Compound & Symmetry & Case & Functional & Remark & Result & observed \\
\hline
Li$_{5}$SbO$_{5}$ & C2/m & - & SevenNet-l3i5 (machine-learned potential) & without LO-TO splitting & highest phonon wavenumber at q = 0 (without LO–TO splitting) 674 cm-1 & - \\
Sc3In2Al3N8 & C2/m & C2/m order with 67% unlike pairs & DFT-LDA & doubtful: it includes the strain energy of another functional's geometry & E$_{form}$ -1.37 eV per atom & - \\
Na$_{4}$H$_{3}$F & P4/mmm & [110], [001] shear strain component = +2.25% & SevenNet-l3i5 (machine-learned potential) & - & strain energy per atom 0.412 meV per atom; shearing stress 0.423 GPa & - \\
Zr2SnMoSe8 & P2/m & - & rVV10 & - & average distance from the Se site to its 3 nearest neighbors 2.712 angstrom & - \\
PtPdGeSi & Pm & - & PET-OMat-S (machine-learned potential) & - & cell volume per atom 16.0 Å^3/atom & - \\
Fe-Cd compound FeCd$_{13}$ & C2/m & uniaxially strained by -1.5% along [010] & PET-OMat-S (machine-learned potential) & - & strain energy per atom 0.233 meV per atom; uniaxial tensile stress (negative in compression) -0.228 GPa & - \\
vanadium disulfide (VS$_{2}$) & - & ultrathin sheet, with the lattice vectors of MoS$_{2}$ & GGA-PBE & - & IP 5.95 eV & - \\
4H-carbon & - & - & GFN1-xTB (tight binding) & - & cell volume per atom 5.6 Å^3/atom & C (Fd-3m): volume = 5.67 Å³/atom (diffraction) \\
ScGa2AlN4 & P-42m & +0.5% biaxial strain in the (001) plane & GGA-PBEsol & - & cell volume per atom 11.9 Å^3/atom & - \\
Si$_{5}$CGe$_{4}$ & Imm2 & +0.5% equibiaxial strain in (001) & GGA-PBEsol & - & length of lattice vector a 3.751 angstrom; b-axis lattice constant 18.92 angstrom; lattice parameter c 5.245 angstrom; density 3.951 g/cc; ⟨d$_{NN}$⟩ 2.205 angstrom; shortest Si nearest-neighbour distance 1.912 angstrom & - \\
Ga5AlSb6 & Pm & - & GGA-PBEsol & - & density 5.333 g/cc; ⟨d$_{NN}$⟩ 2.648 angstrom; length of lattice vector a 7.493 angstrom; b-axis lattice constant 4.336 angstrom; lattice parameter c 10.60 angstrom; cell angle beta (conventional cell) 90.09 deg & - \\
A15 Mo$_{3}$Ga & - & +2.4% equibiaxial strain in (110) & GGA-PBEsol & - & cell volume per atom 15.3 Å^3/atom & unstrained Mo3Ga (Pm-3n): volume = 15.06 Å³/atom (30 K, diffraction) \\
CSi$_{11}$ & P3m1 & - & GGA-PBEsol & - & E$_{form}$ 0.16 eV per atom & - \\
lead cadmium oxide PbCdO$_{2}$ & P4/mmm & - & PBE+SOC & - & total DOS at the Fermi energy 0.100 states/eV per atom & - \\
Sm₂TiAlO₆ & P4/mmm & 4.5 GPa & GGA-PBE & - & length of lattice vector a 3.831 angstrom; lattice parameter c 7.608 angstrom; density 7.011 g/cc; ⟨d$_{NN}$⟩ 2.043 angstrom & - \\
cuprous chromite (CuCrO$_{2}$) & C2/m & under an applied pressure of 10 GPa & GGA-PBEsol & - & first-shell Cu bond distance (max.) 1.820 angstrom; volume strain ε$_{V}$ -6.374 % & - \\